Calculated properties

compound, symmetry, case, theory, computed band gap [eV], lab value
HgPb4Se4Te, I4mm, -, r2SCAN, 0.00, -
hafnium trisulfide (HfS3), P21/m, -, HSE06+D3(BJ), 1.84, "optical gap 2.8 eV (ZrSe3 type, optical absorption)"
β-tellurium trioxide(10-10) slab, -, 7.2 Å film, HSE06, 2.38, "bulk TeO3 (VF3-type rhombohedral (phase I, beta-TeO3), R-3c): band gap 3.25 eV (powder)"
PtPd8Sn2(001) slab, Immm, 11.8 Å film, r2SCAN-L, 0.00, -
LaNi4Si2(101) slab, I4/mcm, 7.7 Å film, r2SCAN+rVV10, 0.00, -
La3Y5O12, Pm, -, r2SCAN, 2.88, -
TaSn2Se6, C2/m, "sheet, 2 layers", LDA, 0.00, -
calcium metagermanate (CaGeO3), R-3, "(11-20) slab, 10.3 Å film", HSE06, 4.81, -